Calculated properties

We ran GGA-PBE on TiAl3-type TaGa₃ and found that its volume is 16 A^3/atom. Experiment gives TaGa3 (I4/mmm) a volume of 16.05 Å³/atom (diffraction).